Calculated properties

DFT (r2SCAN) run on Heusler Ni2ZrGa (#225) finished: plasma frequency = 4.2 eV, v_F,rms = 0.35 ×10⁶ m/s, density of states at the Fermi level for both spins = 0.79 per eV per atom, dimensionless electron–phonon coupling (EPC) strength λ = 1.78, electron–phonon transport coupling constant λ_tr = 1.89, energy below which phonons contribute 50% of the transport coupling constant λ_tr = 5.3 meV; vs experimental value: electron–phonon coupling constant 0.551 (polycrystal, by McMillan's formula, inverted McMillan formula from Tc and the Debye temperature)
HSE06+SOC run on H12 K2 N6 Sn1 (#148), mobile holes (h⁺) (remark: The holes are so heavy that they may hop rather than move in bands, which the calculation assumes) finished: largest ratio of power factor to scattering time at 300 K = 12 ×10¹⁰ W/(m K² s), largest ratio of power factor to scattering time at 600 K = 10 ×10¹⁰ W/(m K² s), largest ratio of power factor to scattering time at 900 K = 8.5 ×10¹⁰ W/(m K² s)
DFT (r2SCAN) run on Mn1 Pd4 (#87) (remark: without LO-TO splitting) finished: highest-frequency Γ mode without LO–TO splitting = 198 cm⁻¹
DFT (r2SCAN) run on beta-K2SO4-type Tl2SeO4 finished: Tl-projected ⟨ω_ph⟩ = 43 cm⁻¹, Se-projected ⟨ω_ph⟩ = 315 cm⁻¹, O-projected ⟨ω_ph⟩ = 385 cm⁻¹
DFT (r2SCAN) run on WC-type NbN, at 300 K finished: median mean free path Λ of thermal energy carriers = 350 nm, median phonon group velocity (heat-carrying modes) = 5.0 km/s, median lifetime of the phonons responsible for heat conduction = 65 ps
r²SCAN+rVV10 run on Cs3 La1 S6 Y2 (#12), at 600 K finished: phononic part of the thermal conductivity for heat flow along the crystallographic a axis = 1.5 W/mK, lattice thermal conductivity along the b axis = 1.4 W/mK, LTC along the c-axis = 1.1 W/mK
DFT (r2SCAN) run on TbAl2Si2 (P-3m1) finished: plasma frequency = 4.7 eV, v_F,rms = 0.75 ×10⁶ m/s, logarithmic moment ω_ln of the Eliashberg function = 20 meV, coupling-weighted RMS phonon energy = 28 meV, Eliashberg function moment 2∫ω α²F(ω) dω = 220 meV², phonon energy at which the cumulative electron-phonon coupling λ(ω) reaches half its total = 20 meV
hybrid DFT (HSE06) run on Cu2 In1 La1 O4 (#164) finished: optical permittivity ε_opt = 4.31, optical refractive index = 2.08, birefringence = 0.154, below-bandgap Fresnel reflectance = 0.123, high-frequency polarizability α_∞ = 16.1 Å³ per formula unit
DFT (r2SCAN) run on Ru1 Si1 Tm1 (#62) finished: one-dimensional r.m.s. amplitude of vibration of thulium atoms at 298 K = 0.074 Å, one-dimensional r.m.s. amplitude of vibration of ruthenium atoms at 298 K = 0.067 Å, one-dimensional r.m.s. amplitude of vibration of silicon atoms at 298 K = 0.073 Å
DFT (r2SCAN) run on Cr1 Se6 V3 (#2), at 600 K finished: median mean free path Λ of thermal energy carriers = 7.0 nm, median phonon group velocity (heat-carrying modes) = 2.3 km/s, median lifetime of the phonons responsible for heat conduction = 2.9 ps
r²SCAN+U run on B2 Co1 Ge1 O6 (#148), at 600 K finished: lattice thermal conductivity along the a axis within a single 100 nm grain = 7.8 W/mK, phonon thermal conductivity in the b direction inside one 100 nm grain = 7.8 W/mK, phonon thermal conductivity in the c direction inside one 100 nm grain = 4.9 W/mK
HSE06+SOC run on wurtzite BeSe, mobile holes (h⁺) finished: S at carrier concentration 1e+18 cm⁻³ and T = 600 K = 552 μV/K, S at carrier concentration 1e+19 cm⁻³ and T = 600 K = 358 μV/K, S at carrier concentration 1e+20 cm⁻³ and T = 600 K = 186 μV/K, S at carrier concentration 1e+21 cm⁻³ and T = 600 K = 65 μV/K